AlVO4 (C2/m) by r2SCAN meta-GGA -> ΔH_f -2.83 eV per atom
monoclinic TaWNi3Ir3 (Pm) by r2SCAN meta-GGA -> ΔH_f -0.36 eV per atom
MnZrF6 (R-3) by r2SCAN meta-GGA -> ΔH_f -3.61 eV per atom
perovskite lutetium manganite by r2SCAN+U -> computed direct gap E_g^dir 0.55 eV; vs experimental value: LuMnO3 (P63cm): smallest direct gap 1.5 eV (film, direct Tauc plot)
cubic Os2ZrSi (Fm-3m) by r2SCAN meta-GGA -> ρ 13.79 g/cm3, cohesive energy (E_coh) 7.10 eV per atom
CsCrF3 (P4/mbm) by GGA-PBE -> largest local moment 2.97 μB, saturation magnetization 0.00 T, energetic preference for ferromagnetism over the lowest-lying alternative ordering -18 meV per magnetic atom
tetragonal Pd3Pt (I4/mmm) by r2SCAN meta-GGA -> V/N 15.0 Å³/atom
cubic LaCu3Ni4O12 (Im-3), double counting: following, kelvin: 600 by PBEsol+DMFT at 600 K -> percentage of magnetic-ion-derived states at the poorer edge of the DMFT gap E_g, reported as 0 if E_g is zero or set by a wide band 0.0 %
triclinic ordered PBr3.5Cl5.5 (P1) by r2SCAN+D4 -> ρ 2.60 g/cm3
hexagonal Ba3MgZn2Si3 (P-62m) by r2SCAN meta-GGA -> computed band gap 0.00 eV
orthorhombic MoOsH (Pmma) by r2SCAN meta-GGA -> V/N 10.4 Å³/atom
tetragonal KBiO2 (I4/mcm) by r2SCAN+rVV10 -> V/N 17.3 Å³/atom; vs experimental value: KBiO2 (C2/c): volume 18.92 Å³/atom (diffraction)
monoclinic NaPbSbTe3 (Cc) by r2SCAN+rVV10 -> V/N 32.4 Å³/atom
trigonal ordered BSe0.5S0.5 (P3m1) by r2SCAN+rVV10 -> V/N 15.2 Å³/atom
tetragonal lanthanum copper oxyselenide (P4/nmm) by HSE06 hybrid DFT -> computed direct gap E_g^dir 2.72 eV; vs experimental value: band gap 2.8 eV (direct)
orthorhombic Cr2MoO5(OH) (Pmn21) by r2SCAN+U -> ρ 5.09 g/cm3, ΔE vs. competing phases 43 meV/atom